Calculated properties

1. ScNiAs (F-43m): HSE06 calculated minimum direct energy gap 1.684 eV, hole effective mass m<sub>h</sub>* harmonically averaged over directions 0.232 m_0
2. Cd2ZnSeTe2 (I-4m2), +2.4% shear strain between [001] and [100]: Stillinger-Weber (force field) minimum optical phonon frequency ω<sub>min</sub> at the Γ point (imaginary modes negative) 65.25 cm⁻¹
3. cubic NiSi<sub>2</sub> (Fm-3m, cubic), +1.5% biaxial strain parallel to (110): PBEsol atomic volume 13 Å3/atom [observed: unstrained NiSi2 (Fm-3m): volume 13.17 Å³/atom (diffraction)]
4. monoclinic Sc<sub>2</sub>CuAgSn<sub>2</sub>S<sub>6</sub> (Cm, monoclinic), ε_[100] = -1%, uniaxial: PBEsol (remark: without LO-TO splitting) highest phonon wavenumber at q = 0 (without LO–TO splitting) 360 cm⁻¹
5. orthorhombic NbRuIrCo (Pmmm, orthorhombic), 1.5 GPa: PET-OMat-S (machine-learned potential) atomic volume 14 Å3/atom
6. trigonal ZrTi<sub>4</sub>MoN<sub>6</sub> (P3m1, trigonal): HSE06 ΔE<sub>f</sub> -1.5 eV/atom
7. rhombohedral TiTaAgC (R3m, rhombohedral): HSE06 calculated electronic band gap 0.0 eV
8. Zn4AsPN6 (Cm), +2% biaxial strain in the (010) plane: PET-OMAD-S (machine-learned potential) strain energy per atom 8.849 meV atom⁻¹, average in-plane stress (tensile positive) 6.416 GPa